Calculated properties

| crystal | symmetry | system | experiment | functional | remark | result |
|---|---|---|---|---|---|---|
| TiWNiCu | P4mm, no. 99 | Zr atom occupying a Ti lattice site (Zr_Ti), Zr doping level: 25% | - | hybrid DFT (HSE06) | doubtful: the cells may differ in a second way, such as a distortion that only some of them made, so their differences needn't come from the stated change | electronic density of states near the Fermi level (within about 0.4 eV) 0.503 states/eV per atom; spin polarization near the Fermi level 15.44 %; net spin magnetisation per cell 5.013 μ_B; highest spin moment of any atom 0.812 μ_B |
| Ti2InN | R-3m, no. 166 | - | - | DFT (PBEsol) | - | volume 14.1 Å³ per atom |
| Ta2Si | Pnma | (100) surface, 10.1 Å film | - | DFT (r2SCAN) | - | specific surface energy 3.38 J m⁻² |
| MgNi4Ag4 | I4/mmm, no. 139 | - | - | SevenNet-l3i5 (machine-learned potential) | - | formation enthalpy 0.12 eV per atom |
| Ag5Cu3 | C2/m | (100) surface, 13.5 Å film | - | hybrid DFT (HSE06) | - | electronic density of states near the Fermi level (within about 0.2 eV) 0.225 states/eV per atom |
| MgInAlO4 | Cm, no. 8 | Cd atom occupying an Al lattice site (Cd_Al) (4-fold site), sublattice concentration 1/4 | - | PBEsol+D3(BJ) | doubtful: it includes the strain energy of another functional's geometry | energy of substitution 5.70 eV |
| Mg2TiIr5B2 | P4/mbm, no. 127 | N atom occupying a B lattice site (N_B), sublattice concentration 1/8 | - | hybrid DFT (HSE06) | - | electronic density of states near the Fermi level (within about 0.4 eV) 0.120 states/eV per atom |
| Mg2VI6 | C2/m, no. 12 | atomically thin sheet, 1 ML | - | r2SCAN+D3(BJ) | - | ionization potential 5.41 eV |
| Y3C | Immm, no. 71 | - | - | DFT (r2SCAN) | - | a-axis length 3.613 Å; lattice parameter b 5.016 Å; unit-cell parameter c 11.42 Å |
| (11-20) KHoS2 surface | R-3m, no. 166 | slab thickness = 4.0 Å | - | DFT (PBEsol) | not the ground state | E_vac − E_CBM 4.31 eV |
| ScRuNiZn | F-43m, no. 216 | - | - | DFT (r2SCAN) | - | electronic density of states near the Fermi level (within about 0.2 eV) 0.627 states/eV per atom; Fermi velocity averaged over the Fermi surface 4.434 10⁵ m/s |
| L21 PrAu2In | - | - | volume = 21.95 Å³/atom (diffraction) | PET-OMat-S (machine-learned potential) | - | volume 23.1 Å³ per atom |
| (110) Sc3RhNi2 surface | P4/mmm, no. 123 | slab thickness = 6.6 Å | - | r2SCAN+rVV10 | - | electronic density of states near the Fermi level (within about 0.2 eV) 0.680 states/eV per atom |
| GeSi4O10 | Cm | S substituting for O (site 3 of 7), 1 in 20 | - | hybrid DFT (HSE06) | - | calculated maximum gap around the Fermi energy 5.540 eV; calculated E_LUMO − E_HOMO 5.540 eV |
| Cd7ZnSeTe7 | R3m | neutral Te-on-Cd antisite (site 3 of 7), 48-atom cell | - | rev-vdW-DF2 | - | calculated E_LUMO − E_HOMO 0.029 eV |
| Au2Ag7 | P-62m, no. 189 | Zn atom occupying an Ag lattice site (Zn_Ag) (11-fold site), sublattice concentration 1/21 | - | optB88-vdW | - | electronic density of states near the Fermi level (within about 0.4 eV) 0.256 states/eV per atom |
| (001) FeCoNi3 surface | Cmcm, no. 63 | slab thickness = 3.5 Å | - | HISS | doubtful: it includes the strain energy of another functional's geometry | specific surface energy 1.51 J m⁻² |
| (11-20) Sc2SbSe surface | P-6m2, no. 187 | slab thickness = 7.9 Å | - | DFT (PBEsol) | - | work function φ 3.96 eV |
| InAlP2 | Cm, no. 8 | - | Al0.5In0.5P (alloy, F-43m): smallest direct gap = 2.69 eV (film, 5 K) | evGW0@r2SCAN | - | calculated maximum gap around the Fermi energy 2.205 eV; calculated E_LUMO − E_HOMO 2.205 eV |
| Sr4CdCuP2As2 | Cm | - | - | hybrid DFT (HSE06) | doubtful: it includes the strain energy of another functional's geometry | formation enthalpy -0.95 eV per atom |
| Lu4SnGeTe2 | I-4 | - | - | DFT (PBEsol) | - | volume 36.3 Å³ per atom |
| (010) CaInBr3 surface | Cmcm, no. 63 | slab thickness = 13.8 Å | - | hybrid DFT (HSE06) | - | specific surface energy 0.07 J m⁻² |
| rhombohedral bismuth | R-3m, no. 166 | substitutional Ni (Ni_Bi), sublattice concentration 1/32 | - | DFT (r2SCAN) | - | a-axis length 4.484 Å; unit-cell parameter c 12.19 Å; mean dopant-site bond length (CN = 6) 2.896 Å; volume change per atom -3.853 % |
| PtPdNi2Si2 | P4mm | neutral Ni-on-Pt antisite, 24-atom cell, from the pure elements | - | PET-OMat-S (machine-learned potential) | - | defect formation enthalpy ΔH_f 0.74 eV |
| (001) ScFe4P2 surface | P4_2/mnm, no. 136 | slab thickness = 8.8 Å | - | PBEsol+DMFT | - | largest persistent d-electron local moment in the paramagnet 1.785 μ_B; largest instantaneous d-shell magnetic moment 2.313 μ_B |
| AgIn2Ga9 | P4/mmm, no. 123 | neutral Ga vacancy defect (Vac_Ga) (site 2 of 4), 24-atom simulation cell, with respect to the elemental phases | - | r2SCAN+D3(BJ)-ATM | - | defect formation enthalpy ΔH_f -0.15 eV |
| molybdenum mononitride | P31c, no. 159 | - | - | HSE03 | doubtful: the cell isn't fully relaxed | electronic density of states near the Fermi level (within about 0.4 eV) 0.288 states/eV per atom |
| stannite-type Cu2HgSnSe4 | - | Zn atom occupying a Cu lattice site (Zn_Cu), sublattice concentration 1/8 | - | DFT (PBEsol) | - | energy of substitution -0.37 eV |
| CoTeO3 | Pnma | (001) surface, 7.9 Å film | - | DFT (PBEsol) | not the ground state | net magnetic moment μ 0.47 μ_B/atom |
| NbPd3Zn2 | P4/mmm | (110) surface, 4.0 Å film | - | DFT (r2SCAN) | - | mean nearest-neighbour distance 2.632 Å; film thickness t from the outermost nuclear positions 2.150 Å; minimum distance between any two atoms 2.625 Å |
| Ge2O3 | R-3, no. 148 | - | - | r2SCAN+rVV10 | - | a-axis length 4.844 Å; unit-cell parameter c 19.46 Å; mass density 4.869 g cm⁻³; mean nearest-neighbour distance 1.904 Å; mean interlayer distance 6.487 Å |
| Ca2In8Sn | Cmmm | Hf substituting for Ca, 1 in 6 | - | DFT (LDA) | - | electronic density of states near the Fermi level (within about 0.4 eV) 0.502 states/eV per atom |